First-principles data

formula	space group	system	method	remark	result	expt.
AgBiS	Pnma	(010) surface, 4.4 Å film	PET-MAD-S 1.6 (machine-learned potential)	-	surface energy per unit area 0.31 J/m²	-
beta-Ge3N4	-	Ge-site Sb, 1 of 12 replaced	GGA-PBEsol	doubtful	average nearest-neighbor distance at the 4-coordinate dopant site 2.050 Å	-
Ga2AlN3 (010) surface	#44	14.2 Å thick film	HSE06@PBE	-	calculated smallest valence-to-conduction band gap at the same k-point 3.493 eV	Ga2AlN3 (alloy, P63mc): band gap 4.09 eV (film, photoluminescence peak)
LiSc2Pt (110) surface	#225	4.6 Å thick film	r²SCAN	-	DOS within ~0.2 eV of E_F 1.284 states/eV per atom	-
2H-ZnS	-	neutral Zn vacancy, zinc-rich, 36 atoms/cell	PBE+D4	doubtful: it includes the strain energy of another functional's geometry	defect formation energy 4.12 eV	-
hexagonal close-packed Ti	-	neutral C interstitial, 36-atom supercell, referenced to the pure elements	GGA-PBE	-	defect formation energy -1.71 eV	-
LiF	-	(001) surface slab, around 10 angstroms thick, outermost lithium swapped out for sodium	HSE06@PBE	-	calculated smallest valence-to-conduction band gap at the same k-point 7.509 eV	-
rock-salt TiN (001) surface	-	10.6 Å thick film	DFT-LDA	-	surface energy per unit area 1.76 J/m²	-
Mn2RuPtP2	#31	-	PET-OMat-S (machine-learned potential)	-	arithmetic mean of the Voigt and Reuss shear moduli 52.99 GPa; Young's modulus (Voigt–Reuss–Hill average) 140.2 GPa	-
TiWC	#156	Ti-site Mg, 1 of 9 replaced	GGA-PBEsol	-	substitutional energy 2.66 eV	-
PbFCl-type ZrOS (100) surface	-	5.4 Å thick film	r²SCAN	-	surface energy per unit area 1.10 J/m²	-
ordered In0.5Ga0.5S	#186	nanosheet, 2-layer-thick film	r2SCAN+D4	-	conduction-band effective mass 0.22 m0	-
PtNiSi2 (100) surface	#31	10.5 Å thick film	GGA-PBE	-	DOS within ~0.2 eV of E_F 0.372 states/eV per atom	-
AgCoGaO3 (100) surface	#31	6.0 Å thick film	GGA-PBE	-	avg. NN distance r_NN 1.986 Å; geometric slab thickness excluding atomic radii 4.810 Å; shortest interatomic distance 1.821 Å	-
alpha-quartz GeO2 (0001) surface	-	9.6 Å thick film	GGA-PBE	-	EA 4.78 eV	-
C	Fd-3m	-	MS2	-	calculated electronic band gap 4.76 eV	band gap 5.4 eV (diamond, 298 K)
eta-Hf3N2 (11-20) surface	#166	8.0 Å thick film	GGA-PBE	-	calculated electronic band gap 0.00 eV	-
CaHg	Cmmm	neutral Hg vacancy, under +1% of biaxial strain in the (110) plane, 32-atom cell	GGA-PBEsol	-	DOS within ~0.4 eV of E_F 0.619 states/eV per atom	-
MoW3S4Te4	-	sheet	PBE0@PBE	-	calculated electronic band gap 2.29 eV	-
MnZrO3	#161	Mn-site In, 1 of 8 replaced	GGA-PBE	-	substitutional energy 1.77 eV	-
Be3ZnO4	#38	-	GGA-PBEsol	-	bulk modulus K 178 GPa	-
CSi5	P3m1	neutral Si vacancy (site 2 of 5), 24-atom cell	SCAN	doubtful	DOS within ~0.4 eV of E_F 0.221 states/eV per atom	-
Mg2PdZn (110) surface	#123	4.5 Å thick film	GGA-PBEsol	-	work function φ 3.81 eV	-
ordered In0.2Ga0.4Al0.4As	#8	-	PBEsol+D3(BJ)	-	calculated width of the largest electronic gap close to E_F 0.311 eV; calculated electronic gap between occupied and empty levels 0.311 eV	-
TaW2	-	(10-10) surface slab, ~8 Å thick ({211} of the parent cubic lattice), outermost W replaced by Mo	GGA-PBE	-	calculated electronic band gap 0.00 eV	-
CsAg2I3	Cmcm	-	HSE	-	calculated electronic band gap 3.41 eV	-
Y3Sc2InN6	#10	neutral Y vacancy (site 1 of 2), supercell size: 24 atoms	r²SCAN	-	calculated width of the largest electronic gap close to E_F 0.773 eV; calculated electronic gap between occupied and empty levels 0.000 eV	-
alpha-GeSe	-	nanosheet, 3-layer-thick film	rev-vdW-DF2	doubtful	energy of cleavage 0.46 J/m²	-
TiVS2 (010) surface	#26	5.8 Å thick film	GGA-PBEsol	-	surface energy per unit area 1.89 J/m²	-
Al3P2As	#44	-	HSE06@PBE	-	calculated width of the largest electronic gap close to E_F 2.112 eV; calculated electronic gap between occupied and empty levels 2.112 eV	-
NbSiC2	#186	Nb-site Ta, 1 of 8 replaced	rVV10	doubtful: it includes the strain energy of another functional's geometry	substitutional energy -0.10 eV	-
Fe	Fm-3m	-	GGA-PBE	-	DOS within ~0.4 eV of E_F 1.605 states/eV per atom	-